First-principles data

Compound, Space group, Case, Theory, Remark, Volume [A^3/atom], measured
ordered In₀.₃₇₅Al₀.₆₂₅, No. 10, -, PBEsol, "doubtful: the cells may differ in a second way, such as a distortion that only some of them made, so their differences needn't come from the stated change", 20, -
TiNiCu2Al8, P422, -2.4% biaxial strain in the (110) plane, EAM (force field), -, 17, -
RbKFBr, No. 47, under an applied pressure of 1 GPa, LDA, -, 24, -
Mo₅HfN₆, No. 187, -, PBEsol, -, 10, -
Ge2As2Te5, P-3m1, +1.5% uniaxial strain along [11-20], LDA, -, 26, -
PbBeN₂, No. 187, -, PBE+D3(BJ), -, 14, -
Ta₂SnCGe₂, No. 119, -, PET-OMat-S (machine-learned potential), -, 22, -
Ni₃PtFe₄, No. 65, +1% [010] uniaxial strain, EAM (force field), -, 11, -
AlInNSb, No. 25, -, MACE-MPA-0 (machine-learned potential), doubtful: it relaxed to a cell whose proportions differ from the given one's by over 8%, 21, -
AgW₄, No. 69, (001)-plane biaxial strain: +2.4%, PBE, -, 17, -
wurtzite InSb, No. 186, -, PBEsol, -, 35, InSb (F-43m): volume 34.12 Å³/atom (diffraction)
MoCrSb4, P2/m, -, PBEsol, -, 22, -
PtCoRuSi₆, No. 44, -, PET-OMat-S (machine-learned potential), -, 15, -
tetragonal SrC₂, -, -, PET-OMat-S (machine-learned potential), -, 19, volume 19.09 Å³/atom (diffraction)
AgNaO, P4/mmm, at 2.5 GPa, PET-MAD-S 1.6 (machine-learned potential), -, 15, AgNaO (I-4m2) at ambient pressure: volume 17.37 Å³/atom (diffraction)
La2Ru6InSi3, Pmm2, -1.5% uniaxial strain along [001], MACE-MPA-0 (machine-learned potential), doubtful: it relaxed to a cell whose proportions differ from the given one's by over 8%, 18, -